Computed values

compound	symmetry	case	experiment	method	remark	result
CdZnSeTe	R3m	-	-	PET-OMat-S (machine-learned potential)	-	ΔHf -0.6 eV/atom
(112̄0) LiVOS surface	R3m	8.9 Å film	-	DFT-PBEsol	doubtful: the cells may differ in a second way, such as a distortion that only some of them made, so their differences needn't come from the stated change	electron affinity χ 3.6 eV
(010) PtPd₂Hg surface	C2/m	8.7 Å film	-	vdW-DF-C09	-	density of states within about 0.2 eV of the Fermi energy 1.111 states/eV per atom
Al₃BAs₄	R3m	-	-	DFT-PBEsol	-	a-axis lattice constant 3.861 Å; length of lattice vector c 38.39 Å
Hf4ZrN5	Immm	-	-	DFT-PBE	-	ΔHf -1.7 eV/atom
(010) Ge₄Si₃C surface	Cm	9.4 Å film	-	DFT (LDA)	-	E_vac − E_VBM 4.9 eV
NaMnP	P4/nmm	-	-	DFT-PBE	-	atomic volume 17 Å³/atom
arsenic triselenide	C2/m	ultrathin sheet, 1 layer	-	RPBE+D3	-	electron affinity χ 4.2 eV
Heusler Co₂MnGa	-	-	a = 5.77 Å (L21, 298 K)	DFT-PBE	-	a-axis lattice constant 5.716 Å
hcp Mg	P63/mmc	(0001) surface, 20.6 Å film	work function 3.84 eV (hcp, (0001) face)	PBE+D3(BJ)	-	work function Φ 3.7 eV
ordered FeS₀.₅Se₀.₅	P4mm	ultrathin sheet, 3 layers	-	rev-vdW-DF2	doubtful	cleavage energy Ecl 0.4 J m-2
(112̄0) MgHgZn₂O₄ surface	P3m1	5.0 Å film	-	WC	doubtful: it includes the strain energy of another functional's geometry	surface formation energy 1.0 J m-2